Crystal; Space group; System; Theory; Remark; Magnetization M [μ_B/atom]; experimental value
spinel Mg2O4V; -; spins ferromagnetic; PBEsol; -; 0.14; -
NiCo2AgAl2; P-4m2; on the lattice of NiCo2CuAl2; LDA; -; 0.48; -
CrTiCN; Pmmm; +1.5% shear strain between [010] and [001]; PBE; -; 0.00; -
Ge2CoZnS4; P4/mmm; -; optB86b-vdW; doubtful; 0.12; -
Ag7O12V5; C2; -; r2SCAN; -; 0.33; -
FeO6SbSc2; Cm; -; LDA; -; 0.50; -
Co2FeNi; P2/m; on the lattice of FeCo2Pd; PBE; -; 1.68; -
Au4EuSb12; Im-3; -; PBE+U; -; 0.41; -
ilmenite-type manganese metastannate; R-3; -; mBJ; -; 0.00; -
B20 manganese monosilicide; -; -1.6% uniaxial strain along [111]; r2SCAN; -; 0.50; "unstrained MnSi (B20, P213): saturation moment per atom 0.2 μB (spontaneous moment per Mn; helimagnetic in zero field)"
SrFe2Al2O7; C2/c; -; PBE+U; -; 0.00; -
CoMnNi; I4mm; -; PBEsol; -; 0.00; -
B2 MnNi; -; -; r2SCAN; -; 2.41; -
CrFePdPt; Pmm2; -; rSCAN; -; 0.00; -
VSn2S5Se; P3m1; -; rev-vdW-DF2; -; 0.11; -
CoFe2Ni; Fm-3m; at 12 GPa; r2SCAN; -; 2.12; -
HIV; P63/mmc; at 2 GPa; PBE; -; 1.00; -
Co2Ni2PtSi3; Pm; -; revPBE; -; 0.16; -
RuCo; P3m1; -; BLYP; -; 0.57; -
AgF6KV; F-43m; -; PBEsol; -; 0.11; -
Re2Se3Te; P3m1; -; PBE+D3(BJ); -; 0.06; -
Cl6VZr; Fm-3m; on the lattice of ZrTaCl6; r2SCAN; -; 0.38; -
B2Co5Si2; P63/mmc; -; PBE; -; 0.00; -
CoCu; Cmmm; -; r2SCAN; -; 0.88; -
FeMnNi5Pt; Pmm2; on the lattice of MnFeCoNi5; BLYP; -; 1.13; -
Fe2LiO4Sc; P4/mmm; -; r2SCAN; -; 0.83; -
BiFe2O6Ru; R3; -; PW91; "not the ground state; doubtful: the run may have ended in a false, metastable or unconverged electronic or spin state"; 0.66; -
NiPt; P-6m2; +3.6% uniaxial strain along [0001], other dimensions held; PBEsol; -; 0.54; unstrained Ni0.5Pt0.5 (alloy, Fm-3m): saturation moment per atom 0.22 μB (average moment per atom)
NiRh2Sn; Fm-3m; -; revPBE; -; 0.26; saturation moment per atom 0.15 μB (L2_1 Heusler, 4.2 K, in 66 kOe field)
TiVO4; I-4m2; -; PBEsol; -; 0.16; -
PtCoNiAl; P4mm; -; PBE; -; 0.34; -
gadolinium aluminate; R-3c; +2% uniaxial strain along [1-100]; PBE; -; 1.40; -